With PET-OMat-S (machine-learned potential), we obtain for rock-salt MgSe (Fm-3m) (+1.2% uniaxial strain along [001]) an average volume per atom of 21.0 Å³ per atom.
With HSE06, we obtain for In2GaAlP3Sb (Cm) (-2% biaxial strain in the (001) plane) an average volume per atom of 24.5 Å³ per atom.
Calculations on LaAg2InO4 (P-3m1) with LDA yield an average volume per atom of 16.7 Å³ per atom.
With PBEsol, we obtain for Ba2ZnAsSb (P21/m) an average volume per atom of 33.6 Å³ per atom.
With MACE-MPA-0 (machine-learned potential), we obtain for wurtzite BeO (P63mc) (+1% uniaxial strain along [11-20]) an average volume per atom of 7.1 Å³ per atom. When unstrained BeO (P63mc) is measured, the volume is 6.90 Å³/atom (diffraction).
With PBEsol, we obtain for RhAg (Pm-3m) an average volume per atom of 15.3 Å³ per atom.
With LDA, we obtain for rock-salt ZrN (Fm-3m) an average volume per atom of 11.6 Å³ per atom. In the lab, it shows a volume of 11.99 Å³/atom (diffraction).
With PET-MAD-S 1.6 (machine-learned potential), we obtain for Ga<sub>3</sub>AlPt<sub>4</sub>Ge<sub>4</sub> (P-43m) an average volume per atom of 17.5 Å³ per atom.
Calculations on Sc<sub>2</sub>Se<sub>3</sub> (Immm) (+1% [010] uniaxial strain) with PET-OMat-S (machine-learned potential) yield an average volume per atom of 24.9 Å³ per atom.
With GFN1-xTB (tight binding), we obtain for Al<sub>2</sub>In<sub>2</sub>NP<sub>3</sub> (Amm2) (biaxially strained by -4.5% in the (001) plane) an average volume per atom of 20.7 Å³ per atom.
Calculations on PtNiBr<sub>6</sub> (R-3) with BLYP (remark: not the ground state) yield an average volume per atom of 27.5 Å³ per atom.
Calculations on ScGe<sub>2</sub>TaO<sub>8</sub> (I-4m2) with r2SCAN yield an average volume per atom of 11.2 Å³ per atom.
Calculations on Al2Se5 (I4/m) with AM05 yield an average volume per atom of 24.4 Å³ per atom.
With r2SCAN+D3(BJ), we obtain for SO<sub>3</sub> (P2<sub>1</sub>/c) an average volume per atom of 13.0 Å³ per atom. In the lab, SO3 (P21/c) shows a volume of 13.78 Å³/atom (diffraction).
Calculations on ordered GaTe<sub>0.125</sub>Se<sub>0.875</sub> (P3m1) with PET-MAD-S 1.6+D3(BJ) (machine-learned potential) yield an average volume per atom of 25.1 Å³ per atom.
With LDA, we obtain for RuMoNb<sub>2</sub> (Fm-3m) an average volume per atom of 15.5 Å³ per atom.
Calculations on TlRbI<sub>2</sub> (R3m) with PBEsol yield an average volume per atom of 44.6 Å³ per atom.
With rMS-RPBEl, we obtain for GeSi3 (P-6m2) an average volume per atom of 20.9 Å³ per atom.
Calculations on SnSiC (Imm2) with r2SCAN yield an average volume per atom of 17.1 Å³ per atom.
With HSE06, we obtain for rhombohedral PbZrO3 (R3m) an average volume per atom of 14.7 Å³ per atom. When PbZrO3 (Pbam) is measured, the volume is 14.25 Å³/atom (300 K, diffraction).
With r2SCAN, we obtain for TiGe<sub>3</sub>C<sub>4</sub> (R3m) an average volume per atom of 12.3 Å³ per atom.
With SevenNet-0 (machine-learned potential), we obtain for PtLaAs (I4<sub>1</sub>md) (biaxially strained by +1.5% in the (110) plane) an average volume per atom of 23.2 Å³ per atom.
With PBEsol, we obtain for CaReF6 (R-3) (remark: doubtful: this method may have relaxed the cell to another structure than the given one) an average volume per atom of 18.1 Å³ per atom.
With HSE06, we obtain for LiNaSeO<sub>4</sub> (F-43m) an average volume per atom of 18.3 Å³ per atom.